Calculated properties

We ran r²SCAN on Al2GaN3 (space group Cc, monoclinic) and found that its volume is 11 Å³/atom.
When AlB2-type B2Mg (space group P6/mmm, hexagonal) is calculated with r²SCAN, the volume is 10 Å³/atom. Experimentally, B2Mg (P6/mmm) has a volume of 9.68 Å³/atom (diffraction).